| compound | symmetry | case | experiment | functional | atomic volume [A^3/atom] |
|---|---|---|---|---|---|
| Mg₂CoRhGa₃ | Cm | SL with (m, n) = (1, 1) | - | PET-OMat-S (machine-learned potential) | 16 |
| CsCl-type PdAl | - | - | - | TM | 14 |
| Mo₃W₃Si₂ | R-3 | SL with (m, n) = (2, 2) | - | DFT-r2SCAN | 15 |
| Zr₄Co₄NiPd | Pmmn | SL with (m, n) = (2, 2) | - | DFT-r2SCAN | 15 |
| Ni₆SnSb | Fm-3m | SL with (m, n) = (1, 1) | - | DFT-PBEsol | 12 |
| Ir₂SnGe | P-6m2 | SL with (m, n) = (1, 1) | - | SOGGA | 17 |
| YRh | P6₃/mmc | - | YRh (Pm-3m): volume = 19.77 Å³/atom (diffraction) | SevenNet-0 (machine-learned potential) | 23 |
| YFeC2 | Cc | - | - | DFT-r2SCAN | 12 |